Computed values

## N2TaV (space group P-6), uniaxial strain ε = +1.5% along [1-100]
WC results
calculated band gap: 0.00 eV

## CoH2O2 (space group P-3m1), ε_biax = -1% in the (0001) plane
LDA+U results
remark: doubtful: the average over energy may be far from the value at the Fermi level itself, and can even change the other way
density of states within about 0.2 eV of the Fermi level: 0.883 states/eV per atom

## lanthanum titanium trioxide (LaTiO3) (space group P-3m1), at p = 10 GPa
LDA results
largest spin moment on one atom: 0.104 μB
measured: LaTiO3 (Pnma): ordered moment = 0.57 μB (for Ti, at a low temperature, by neutron diffraction, on a powder)

## O6Sn2TiZr (space group Amm2), +1.5% (001) biaxial strain, out-of-plane dimension fixed
r²SCAN results
energy relative to the unstrained cell: 5.763 meV/atom
mean in-plane stress, positive in tension: 4.745 GPa